Calculated properties

r2SCAN+U gives K2Co(SeO4)2·6H2O (space group P21/c) a net magnetic moment μ of 0.10 μB per atom. r2SCAN+rVV10 gives Ca3In2Br8 (space group C2/m) a calculated Eg of 3.78 eV. r2SCAN+rVV10 predicts that La7ReCl12 (space group R-3) has an average Bader volume of La of 23.7 Å³, an average Bader volume of Re of 35.9 Å³ and an average Bader volume of Cl of 35.5 Å³. r2SCAN+rVV10 predicts that Cs2ReCl6 (cesium hexachlororhenate(IV)) (space group Fm-3m) has a V/N of 29.2 Å^3/atom. In experiments on it, the volume is 29.96 Å³/atom (diffraction). r2SCAN+rVV10 gives hoernesite (Mg3(AsO4)2·8H2O) a H–O nearest-neighbor distance of 0.98 angstrom, an As–O nearest-neighbor distance of 1.68 angstrom and a Mg–O nearest-neighbor distance of 2.02 angstrom. r2SCAN predicts that La6InSi2 (space group Immm) has a volume magnetization μ0M of 0.030 T and a spin polarization at the Fermi level of 6 %. r2SCAN gives Zr2Cu2GeSiP2 (space group P-4m2) a number of 4d electrons per zirconium atom in filled states of 3.2, a centroid of the occupied Zr 4d PDOS (EF = 0) of -3.24 eV, a number of 3d electrons per copper atom in filled states of 9.7, a centroid of the occupied Cu 3d PDOS (EF = 0) of -4.06 eV, a number of 4s electrons per germanium atom in filled states of 1.3 and a centroid of the occupied Ge 4s PDOS (EF = 0) of -9.31 eV. r2SCAN predicts that LaY2SnN (space group P4/mmm) has a tin electric field gradient (Vzz) of 7.72 ×10²¹ V/m², an asymmetry parameter of the electric field gradient at Sn of 0.00, a nitrogen electric field gradient (Vzz) of -1.41 ×10²¹ V/m², an asymmetry parameter of the electric field gradient at N of 0.00, an absolute value of the nuclear quadrupole coupling constant of nitrogen of 0.699 MHz and a highest nuclear quadrupole resonance frequency of nitrogen of 0.524 MHz.